L10 NiFe in P4/mmm (+0.5% biaxial strain in the (001) plane) was studied in PBEsol, where its volume equals 10.8 Å³ per atom. Measurements on unstrained NiFe (P4/mmm) find a volume of 11.49 Å³/atom (diffraction).